Computed values

Compound, Symmetry, Case, Method, Remark, Result, experimental value
Rb2ScInO4, P2/m, -, r2SCAN meta-GGA, -, volume 15 Å³/atom, -
yttrium orthoaluminate (YAlO3), #74, -, r2SCAN meta-GGA, -, formation energy -3.6 eV/atom, "YAlO3 (perovskite, Pnma): formation enthalpy = -1813.4 kJ/mol (298 K)"
magnesium sulfate (MgSO4), #167, -, r2SCAN meta-GGA, -, density 2.78 g/cm³; energy above competing phases 25 meV/atom; cohesive energy 4.74 eV/atom, "MgSO4 (orthorhombic, Cmcm): density = 2.96 g/cm³; MgSO4 (phase not stated): cohesive energy = 2708.1 kJ/mol (enthalpy of atomisation at 298 K)"
AlScF6, #148, -, HSE06 hybrid DFT, -, calculated band gap 9.5 eV, -
IrLaSi (210), #198, -, r2SCAN meta-GGA, -, work function 3.5 eV, -
Ga2AuPd, #4, -, GGA-PBE, -, density 11.22 g/cm³; energy above competing phases 62 meV/atom; cohesive energy 3.38 eV/atom; states at Fermi level 0.35 per eV per atom, -
Cd knock-out event in GaSb at −2% lattice strain, -, -, PBEsol with the dimer method, -, barrier against return 0.191 eV, -
SnThI6, #163, -, r²SCAN+rVV10, -, density 5.32 g/cm³; energy above competing phases 39 meV/atom; cohesive energy 3.35 eV/atom, -
ilmenite magnesium metastannate, -, -, r2SCAN meta-GGA, -, density 5.62 g/cm³; energy above competing phases 9 meV/atom; cohesive energy 5.01 eV/atom, -
CdRh2Se4, Fd-3m, -, r2SCAN meta-GGA, -, density 6.88 g/cm³; energy above competing phases -1 meV/atom; cohesive energy 3.73 eV/atom, -
Ag(100)|NiO|NiO|NiO at +0.4% strain, -, -, PBE+U, -, work function 3.63 eV; ordering energy 71.9 meV; film's stress -1.30 N/m; work of separation 0.478 J/m², -
In4Ni (010), #65, -, RPBE, relaxed again to a volume 9% larger than its try's, adsorption energy of H by RPBE 0.39 eV; adsorption energy of CO by RPBE 0.01 eV; adsorption energy of H less that of CO by RPBE 0.39 eV, -
fourfold vacancy beside Sn in Y2O3 at Δμ(O) = −4 eV, -, -, "VASP (PBEsol, Makov-Payne)", -, depth of the first electron 2.68 eV; optical depth of the first electron 3.95 eV, -
rhombohedral yttrium oxychloride, -, -, r2SCAN meta-GGA, -, volume 20 Å³/atom, YOCl (P4/nmm): volume = 16.75 Å³/atom (diffraction)
SnTa3RbSb4 (0001), #191, -, r²SCAN+rVV10, -, surface energy 0.2 J/m2, -
LiKO2, #67, -, HSE06 hybrid DFT, -, calculated least direct gap 5.82 eV, -
EuLaAsSe, #123, -, r²SCAN+rVV10, -, density 6.44 g/cm³; energy above competing phases 14 meV/atom; cohesive energy 5.18 eV/atom; states at Fermi level 0.49 per eV per atom, -
ScNa2Br4F, #123, -, r²SCAN+rVV10, -, net magnetic moment 0.0 μB/atom, -
CoCuO2 delafossite (01-12), -, spin polarisation off, r2SCAN meta-GGA, -, ionization energy 4.9 eV, -
SnPtLiNa (111), #216, -, r2SCAN meta-GGA, -, surface energy 0.5 J/m2, -
SrCa2Sb2, P-3m1, interstitial H, "the study of a defect (r²SCAN, against HSE06's band edges)", -, "defect's formation energy in mid-gap, under the growth that favours it 1.31 eV", -
"C-terminated 3C-SiC(111) with 1/3 ML each of F, NC and P under +3% strain", -, -, GGA-PBEsol, counted from the hydrogen-terminated face, added surface stress -4.92 N/m, -
TbNiHg, Cmcm, -, GGA-PBEsol, -, density 11.86 g/cm³; states at Fermi level 0.61 per eV per atom, -
MgAl2Se2S2, R-3m, -, DD-RSH-CAM with spin-orbit coupling, -, calculated band gap 2.1 eV, -
CuInP2S6, Cc, -, DFT-LDA, -, volume 19 Å³/atom, -
Be2OsH6, #225, -, r2SCAN meta-GGA, -, net magnetic moment 0.0 μB/atom, -
BeAl2Te4, I-4, -, HSE06+D3, -, volume 27 Å³/atom, -
YbC6, P63/mmc, -, r²SCAN+rVV10, -, density 5.73 g/cm³; energy above competing phases 53 meV/atom; cohesive energy 7.01 eV/atom; states at Fermi level 0.25 per eV per atom, -
"GaP, doped with 10^18.2 cm⁻³ Be, grown at 750 °C with anion share 0.4", -, -, our DFT code (r²SCAN), -, log10 of the holes per cm³ 18.10; supersaturation -0.671 eV, -
NbIO6, #149, -, HSE06 hybrid DFT, -, calculated least direct gap 3.14 eV, -
F–Si–O–Si(O)–H surface dimer (strain ε = −1%), -, -, "Quantum ESPRESSO (PBE, equivalent core)", -, O 1s shift -0.31 eV; Si 2p shift of the left atom 2.07 eV, -
InP with 8×10¹⁶ cm⁻³ Cd at +0.6% strain, -, -, VASP (PBEsol), -, binding energy 36.1 meV; rms radius 2.81 nm; freeze-out temperature 142 K, -